Computed values

[GAM] zirconium orthogermanate (Cmmm), -3% biaxial strain in the (001) plane (remark: without LO-TO splitting): highest-frequency Γ mode without LO–TO splitting = 795 cm^-1; vs observed: unstrained ZrGeO4 (I41/a): highest zone-centre phonon 802 cm⁻¹ (powder, Raman spectroscopy)
[rVV10] beta-arsenic(III) telluride, -3% uniaxial strain along [0001] (remark: without LO-TO splitting): highest-frequency Γ mode without LO–TO splitting = 177 cm^-1; vs observed: unstrained As2Te3 (R-3m): highest zone-centre phonon 198.3 cm⁻¹ (powder, 295 K, Raman scattering)
[HSE12] B2 NiMn (remark: without LO-TO splitting): highest-frequency Γ mode without LO–TO splitting = 258 cm^-1
[PET-OMat-S (machine-learned potential)] VCoSi (F-43m), +2.4% biaxial strain in the (001) plane (remark: without LO-TO splitting): highest-frequency Γ mode without LO–TO splitting = 364 cm^-1